{"compound": "1T-platinum(IV) sulfide", "system": "at 3 GPa", "method": "DFT (LDA)", "cell volume per atom [Å³ per atom]": 16.0, "expt.": "PtS2 (P-3m1) at ambient pressure: volume = 18.26 Å³/atom (diffraction)"}